DFT results

At the PBEsol level, BeZnS2 in #156 (uniaxial strain ε = +1% along [0001]) (remark: doubtful) shows an electron effective mass m* of 0.50 m₀.
When HfRh3 (Pm-3m) is measured, the volume is 14.96 Å³/atom (diffraction). According to MACE-MPA-0 (machine-learned potential), Cu3Au-type HfRh3 has an atomic volume of 15.5 Å3/atom.
At the PET-OMat-S (machine-learned potential) level, HfZr2N3 in #164 shows an elastic tensor component C44 of 162.0 GPa, a νH of 0.268, a longitudinal sound speed in the polycrystalline material of 6.685 km/s, a polycrystalline transverse sound velocity of 3.762 km/s and an elastic Debye temperature θD of 544.6 K.
Measurements on LiF (Fm-3m) at ambient pressure find a thermal conductivity of 0.113 W/(cm K) (single crystal, at 273 or 293 K). According to PET-OMAD-S (machine-learned potential), griceite (lithium fluoride) (under an applied pressure of 12 GPa) has an orientation-averaged phonon thermal conductivity at 300 K of 36.00 W m⁻¹ K⁻¹ and an average κL at 300 K (isotopically pure) of 36.58 W m⁻¹ K⁻¹.
At the r2SCAN level, Ti2MoCN2 in #139 shows an incompressibility of 309 GPa.
According to PBEsol, Mg2Ni3N in R-3m has a basal-plane ρλ of 15.94 10⁻¹⁶ Ω m², an out-of-plane (c-axis) ρλ product of 8.630 10⁻¹⁶ Ω m², a νH of 0.326, a longitudinal sound speed in the polycrystalline material of 6.138 km/s, a polycrystalline transverse sound velocity of 3.116 km/s and an elastic Debye temperature θD of 462.2 K.
At the PBEsol level, lithium antimonide in #225 shows an electron effective mass m* of 0.36 m₀.
At the PBEsol level, face-centered cubic aluminum (+0.75% (001) biaxial strain) (remark: doubtful: the k-mesh, or the interpolation on it, may be too coarse) shows a strain energy Es of 1.350 meV/atom and a direction-averaged in-plane stress σip (positive for tension) of 1.547 GPa.